DFT results

## Y2LaGe6 (Immm, #71)
r²SCAN results
volumetric mass density: 6.25 g cm⁻³
energy relative to the most stable decomposition products: 44 meV atom⁻¹
cohesive energy (E_coh): 4.61 eV/atom
N(E_F): 0.37 per eV per atom

## CrTeBr (Pmmn)
r²SCAN+rVV10 results
formation energy from the elements: -0.71 eV/atom

## Ac2HAsO2 (Cm, #8)
LDA results
magnetic moment per atom: 0.00 μ_B/atom

## RbF2 (I4/mmm)
PBE0 results
magnetic moment per atom: 0.00 μ_B/atom

## In3Tl3Cs8 (R3, #146)
PBE results
formation energy from the elements: -0.07 eV/atom

## Li2KAs (Pmmn, #59)
r²SCAN+rVV10 results
formation energy from the elements: -0.71 eV/atom

## Cs2NbBr6 (I4/mmm)
r²SCAN+rVV10 results
largest site-resolved magnetic moment: 0.68 μB
J_s: 0.00 T
lowest energy among non-FM spin configurations, referenced to FM: -4 meV per magnetic atom

## NaKF2 (Fd-3m, #227)
r²SCAN+rVV10 results
mean atomic volume: 15.0 Å³ per atom

## CoFeO4H2 (P21/c, #14)
r²SCAN results
incompressibility: 191 GPa

## NiCoFe2 (Pm-3m, #221)
r²SCAN results
formation energy from the elements: -0.09 eV/atom

## ScPtAl (P-6m2)
r²SCAN results
magnetic moment per atom: 0.00 μ_B/atom

## VUKO6 (Cmme, #67)
r²SCANh results
magnetic moment per atom: 0.00 μ_B/atom

## Pt2LaB (P6222, #180), non-spin-polarized
PBE results
formation energy from the elements: -0.92 eV/atom

## ferrous phosphite (Pnma, #62)
r²SCAN+U results
largest site-resolved magnetic moment: 3.47 μB
J_s: 0.00 T
lowest energy among non-FM spin configurations, referenced to FM: -9 meV per magnetic atom

## PbI2 (Cmcm)
PBE results
mean atomic volume: 48.1 Å³ per atom
experiment: PbI2 (R-3m): volume = 41.84 Å³/atom (diffraction)

## Co4O9P2Cl (Cc, #9)
r²SCAN+U results
calculated electronic band gap: 1.46 eV

## LiAsO3 (Fddd)
HSE06 results
calculated E_g^dir: 5.38 eV

## Li5NCl2 (Immm, #71)
r²SCAN results
mean atomic volume: 15.3 Å³ per atom

## ferruccite (NaBF4) (Cmcm)
GW (G0W0 from r²SCAN) results
calculated electronic band gap: 14.02 eV

## lead difluoride (P4/nmm, #129)
vdW-DF-cx results
magnetic moment per atom: 0.00 μ_B/atom

## Ga2Pt5Ni (I4/mmm, #139)
r²SCAN results
volumetric mass density: 16.89 g cm⁻³
energy relative to the most stable decomposition products: 17 meV atom⁻¹
cohesive energy (E_coh): 5.29 eV/atom
N(E_F): 0.48 per eV per atom

## mercuric molybdate (I41/a, #88)
HSEsol results
magnetic moment per atom: 0.00 μ_B/atom

## zinc telluride
HSE06 results
calculated electronic band gap: 2.15 eV
experiment: band gap = 2.26 eV (298 K)

## Cd2Ir2O7 (Fd-3m)
r²SCAN results
volumetric mass density: 9.24 g cm⁻³
energy relative to the most stable decomposition products: -68 meV atom⁻¹
cohesive energy (E_coh): 4.34 eV/atom
N(E_F): 0.45 per eV per atom

## frankdicksonite (barium difluoride), (110) facet
r²SCAN results
specific surface energy: 0.46 J m-2
experiment: BaF2 (Fm-3m): surface energy = 0.28 J/m² (experimental)

## CaTl2Te2 (R-3m, #166)
r²SCAN+rVV10 results
magnetic moment per atom: 0.00 μ_B/atom

## spinel In5AgS8
r²SCAN results
mean atomic volume: 23.0 Å³ per atom

## BiAgSeCl2 (Cmcm, #63)
r²SCAN+rVV10 results
calculated electronic band gap: 1.34 eV

## Mn2CrO4 (Fd-3m)
r²SCAN+U results
largest site-resolved magnetic moment: 4.16 μB

## Os3FeZr2 (P63/mmc, #194)
r²SCAN results
mean atomic volume: 16.3 Å³ per atom

## Ca4FeO5 (C2/m)
r²SCAN+U results
calculated E_g^dir: 2.30 eV

## Cu2USi2 (I4/mmm, #139)
r²SCAN results
largest site-resolved magnetic moment: 2.35 μB
J_s: 0.00 T
Fermi-level spin polarization magnitude: 0.0 %
lowest energy among non-FM spin configurations, referenced to FM: -4 meV per magnetic atom
experiment: ordered moment = 2 μB (for U, neutron powder diffraction), net moment = 0.35 μB/atom (at 2 K, by magnetisation measurements, on a single crystal)